Computed values

Within r2SCAN+D4, TaXeF₇ (P1) is found to have an energy of formation of -2.53 eV/atom.
Ca₂Y₃Ni₃Si₇ (Amm2) was studied in r2SCAN, where its volume equals 18.8 Å³/atom.
Fe₃(H₂PO₄)(PO₄)(OH)₅·H₂O (Cm) was studied in r2SCAN+rVV10, where its energy of formation equals -1.57 eV/atom.
Ni₃TeO₆ (R3) (pH: 14) was studied in a Pourbaix diagram (r2SCAN, with tabulated energies of ions and oxides), where its largest share of its atoms other than O and H that dissolve or leave as gas at pH 14 from 0.6 to 1.5 V equals 100 % and its volume of the solids with oxygen that it turns into where it is least stable at pH 14 from 0.6 to 1.5 V, over its own equals 0.8.
Na4P2S6 (C2/m) was studied in HSE06, where its volume equals 23.1 Å³/atom.
Within r2SCAN+U, KLiNi2O4 (P21/c) is found to have a density of 4.73 g/cm³ and an energy above competing phases of 43 meV/atom.
Within HSE06 with spin-orbit coupling, CsCl-type SrS is found to have an excess of the least direct gap over the band gap by HSE06 with spin-orbit coupling of 0.14 eV and a narrowing of HSE06's band gap by spin-orbit coupling of 0.00 eV.
Within r2SCAN+rVV10, La5Te3 (P63/mcm) is found to have a density of 6.99 g/cm³, an energy above competing phases of 44 meV/atom, a cohesive energy of 4.93 eV/atom and a states at Fermi level of 0.58 per eV per atom.
LiMo₂O₄ (C2/m) was studied in r2SCAN+rVV10, where its net moment equals 0.00 μB/atom.
Na₂(OH)I (C2/c) was studied in PBE, where its energy of formation equals -1.29 eV/atom.
CsTiO2 (I-4) was studied in r2SCAN+U, where its density equals 4.54 g/cm³ and its energy above competing phases equals 101 meV/atom.
CsKHgTe₂ (I4̄m2) was studied in r2SCAN, where its net moment equals 0.00 μB/atom.
Within r2SCAN, RbInAl2 (C2) is found to have a density of 3.62 g/cm³, an energy above competing phases of 34 meV/atom and a cohesive energy of 2.67 eV/atom.
Within r2SCAN+rVV10, SrMnO₂ (Cmcm) is found to have a largest atomic moment of 3.15 μB, a magnetisation of 0.00 T, a size of the spin polarisation at Fermi level of 0.0 % and a lead of parallel spins over the best other order of -42 meV per magnetic atom.
Within r2SCAN+rVV10, Ba₂GaSnN (P2₁/m) is found to have an energy of formation of -0.80 eV/atom.
YbNiSi₂ (Cmcm) was studied in r2SCAN, where its bulk modulus equals 99 GPa.
Within PBE, NiTaTe (P2₁/m) is found to have a net moment of 0.00 μB/atom.
Na₇Re₂N₇ (R3) (without spin polarization) was studied in r2SCAN, where its density equals 3.44 g/cm³ and its cohesive energy equals 3.85 eV/atom.
rock-salt YP (Fm3̄m) was studied in r2SCAN, where its calculated band gap equals 0.00 eV. In experiments on YP (Fm-3m), the band gap is 1.0 eV.
LiNbB4 (P6/mmm) was studied in r2SCAN, where its bulk modulus equals 152 GPa.
Within HSEsol, AgSn₂SbSe₄ (C2/m) is found to have a density of 6.59 g/cm³ and an energy above competing phases of 41 meV/atom.
Within r2SCAN+D4, Hg₇O₆Cl₂ (C2) is found to have an energy of formation of -0.49 eV/atom.
EuF2 (Fm-3m) was studied in r2SCAN+rVV10, where its volume equals 16.1 Å³/atom. In the lab, it shows a volume of 16.23 Å³/atom (diffraction).
Within PBEsol against the same mixture, SrCaF₄ (P4/mmm) (compare: mixture) is found to have an energy in PBEsol above the mixture of its competing phases of 15 meV per atom.
Within HSE06, GdZnPO (R-3m) is found to have a net moment of 0.00 μB/atom.
Bi₄Co₃TcO₁₂ (Pmm2) was studied in r2SCAN, where its density equals 8.00 g/cm³, its energy above competing phases equals 121 meV/atom and its cohesive energy equals 4.44 eV/atom.
NiZr₄S₈ (C2/m) was studied in r2SCAN, where its net moment equals 0.00 μB/atom.
Within rev-vdW-DF2, rhombohedral Bi2Te3 (R-3m) is found to have a net moment of 0.00 μB/atom.
Within r2SCAN+U, Rb₂FeF₅ (P4/mmm) is found to have a net moment of 0.00 μB/atom.
β-AgI (P6₃mc) was studied in r2SCAN+rVV10, where its net moment equals 0.00 μB/atom.
Within r2SCAN+U, Li2Co2(SO4)3 (I-4) (element: Li) is found to have a mean binding energy of the Li of 5.35 eV per atom, a mean voltage for removing all the Li of 5.35 V, a swelling with the Li, against the emptied crystal of 1.9 %, an energy above rivals with all the Li removed of 88 meV per atom and a mean voltage of taking out all its Li of 5.35 V.
LiAuCl₂ (P4₂/mcm) was studied in r2SCAN+rVV10, where its net moment equals 0.00 μB/atom.